First-principles data

r2SCAN predicts that YBiO4 (I41/amd) (-0.8% biaxial strain in the (001) plane) has a strain energy per atom of 1.425 meV per atom and a mean biaxial stress (tension positive) of -1.582 GPa. HSE06 predicts that Sr₃C (Cmme, no. 67) has a formation energy from the elements of 0.6 eV atom⁻¹. BEEF-vdW gives Y₂Zn₁₇ (R-3m, no. 166) (biaxial ε∥ = +2.4%, (0001) plane) an average volume per atom of 17 Å^3/atom. Experiment gives unstrained Y2Zn17 (R-3m) a volume of 16.07 Å³/atom (diffraction). MACE-MPA-0 (machine-learned potential) gives Hf3RhCo2Al3 (P-62m) a formation energy from the elements of -0.7 eV atom⁻¹. PBEsol gives NbWCoAl₆ (P2, no. 3) an average volume per atom of 15 Å^3/atom. PBEsol gives K₂CdCl₄ (C2/m, no. 12) a D_calc of 2.958 g/cm³, a mean distance to the closest neighbouring atom of 2.753 Å, a unit-cell parameter a of 12.86 Å, a lattice constant b of 4.003 Å and a conventional unit cell angle β of 117.8 degrees. HSE06 gives K₂FeFCl₄ (P4/mmm, no. 123) (remark: not the ground state) a calculated energy band gap of 2.8 eV. r2SCAN predicts that YPd4Cu2Cd (R-3m) has an electronic density of states near the Fermi level (within about 0.2 eV) of 0.374 states/eV per atom. TASK gives Ca₃Ga₂O₆ (I4/mmm, no. 139) (+2% [100] uniaxial strain) a calculated energy band gap of 3.1 eV. PBEsol gives BaSr₂MgSb₂O (I4mm, no. 107) a formation energy from the elements of -1.4 eV atom⁻¹. r2SCAN predicts that In₂Ga₂PSb₃ (P3m1, no. 156) has an incompressibility of 50 GPa. PET-OMat-S (machine-learned potential) predicts that Pd3Au2Al (Cmmm) has an average volume per atom of 16 Å^3/atom.